{"formula": "B4AsPN2", "sg": "P-42m", "xc": "PET-OMAD-S (machine-learned potential)", "cell volume per atom [A^3/atom]": 9.1}
{"formula": "rock-salt ScN", "xc": "PET-MAD-S 1.6 (machine-learned potential)", "cell volume per atom [A^3/atom]": 11.2, "measured": "volume = 11.46 Å³/atom (diffraction)"}
{"formula": "In4ISe2S", "sg": "Cm", "case": "at 2 GPa", "xc": "rev-vdW-DF2", "cell volume per atom [A^3/atom]": 27.1}
{"formula": "SnV2CGe2", "sg": "P3m1", "xc": "rev-vdW-DF2", "cell volume per atom [A^3/atom]": 17.1}
{"formula": "InScO3", "sg": "C2/m", "xc": "MACE-MPA-0 (machine-learned potential)", "cell volume per atom [A^3/atom]": 13.0}
{"formula": "Heusler Ni2MnSn", "sg": "Fm-3m", "xc": "PBEsol", "cell volume per atom [A^3/atom]": 13.2, "measured": "volume = 13.85 Å³/atom (diffraction)"}
{"formula": "TaSbO5", "sg": "Cmmm", "xc": "r²SCAN", "cell volume per atom [A^3/atom]": 18.4}
{"formula": "Ru2NiSi6", "sg": "Immm", "xc": "MACE-MPA-0 (machine-learned potential)", "cell volume per atom [A^3/atom]": 14.4}
{"formula": "Ti4WC5", "sg": "R-3m", "xc": "PBEsol", "cell volume per atom [A^3/atom]": 10.0}
{"formula": "GePbCSn", "sg": "Pmm2", "xc": "PBE", "cell volume per atom [A^3/atom]": 24.5}
{"formula": "Sr2SnNbO6", "sg": "P4/mmm", "xc": "SevenNet-0 (machine-learned potential)", "cell volume per atom [A^3/atom]": 14.0}
{"formula": "ZnSn5O6", "sg": "Cm", "case": "at 10 GPa", "xc": "LDA", "cell volume per atom [A^3/atom]": 14.0}
{"formula": "InGaAl2N4", "sg": "Pm", "xc": "PBEsol", "cell volume per atom [A^3/atom]": 11.9}
{"formula": "CrH2", "sg": "Fm-3m", "xc": "PBE", "remark": "not the ground state", "cell volume per atom [A^3/atom]": 5.8}
{"formula": "CdHgTe2", "sg": "P3m1", "case": "at 2 GPa", "xc": "PBEsol", "cell volume per atom [A^3/atom]": 33.0}
{"formula": "LiCuTa2O6", "sg": "R3", "xc": "PBE", "cell volume per atom [A^3/atom]": 11.0}